According to r²SCAN, the (01-12) Fe3Co4Ge2 surface [#164] has an E_vac − EF of 4.35 eV. According to r2SCAN+U, orthorhombic YFO has a shear modulus of elasticity of 91 GPa and an E-modulus of 236 GPa. At the diffusion Monte Carlo on cohesion (with LDA's fixed nodes) level, SiSe [Cmc21] shows a DMC cohesive energy of 3.98 eV per atom. At the r²SCAN level, the (110) surface of chalcopyrite CuAlS2 [I-42d] shows an E_surf of 0.64 J m⁻². According to HSE, Ag2GaAlS4 [#82] has a cell volume per atom of 21.6 Å3/atom. At the r²SCAN level, MnPt7 [#225] shows a magnetic moment of 0.00 Bohr magnetons per atom. At the r²SCAN level, Ga2TiO5 [Cmcm] shows a cell volume per atom of 11.1 Å3/atom. According to G0W0 with spin-orbit coupling, Cs2ZrO3 (cesium metazirconate) [#63] has a computed electronic band gap of 6.13 eV. At the HSE level, Ba2In2O5 [Ima2] shows a computed minimum direct energy gap of 2.19 eV. Experimentally, Ba2In2O5 (Ima2) has an optical gap of 2.94 eV (at an unstated temperature, by diffuse reflectance spectroscopy, on a polycrystal). According to HSEsol, MgCdSeS [#156] has a formation energy from the elements of -1.12 eV per atom. According to r²SCAN, AgVI3 [#148] (remark: the magnetic order is undecided) has a max. atomic moment of 2.69 μB, a μ_0M_s of 0.21 T and a lowest energy among non-FM spin configurations, referenced to FM of 0.0 meV per magnetic atom. According to r2SCAN+U, K2CeMnO4 [#10] has a cell volume per atom of 15.5 Å3/atom. According to r²SCAN, SrBi2O6 [P-31m] has a formation energy from the elements of -1.49 eV per atom. At the r²SCAN level, V2Ni9Cu [P4/mmm] shows a shear modulus of elasticity of 101 GPa and an E-modulus of 265 GPa. According to AFQMC on the volume (against r2SCAN), Ga2Si2O7 [#14] has an auxiliary-field quantum Monte Carlo correction to the volume of 0.5 %. According to r²SCAN, Al2TiN3 [#164] has a shear modulus of elasticity of 220 GPa and an E-modulus of 524 GPa. According to r²SCAN, MgV3O8 [#1] has a computed minimum direct energy gap of 0.65 eV. According to HSE, Li6ZnO4 [#137] has a computed electronic band gap of 5.46 eV. According to the RPA on the volume (on r2SCAN's orbitals), ThPtP [#187] has an equilibrium volume V0 within the random phase approximation (RPA) of 20.17 Å3/atom. According to r2SCAN+rVV10, AgCd2InS4 [Cm] has a magnetic moment of 0.00 Bohr magnetons per atom. At the r²SCAN level, Hf2NbFe8Al [#160] shows a formation energy from the elements of -0.18 eV per atom. At the r²SCAN level, CuZnCr4Se8 [#216] shows a cell volume per atom of 20.4 Å3/atom. According to r²SCAN, MoCoSi [#62] has an exothermicity of reaction with solid S of 1.34 eV per S atom and a mass of S taken up in step 1 relative to initial sample mass of 35.0 %. At the r²SCAN level, Ruddlesden-Popper dibarium stannate [#139] shows a bulk modulus K of 110 GPa.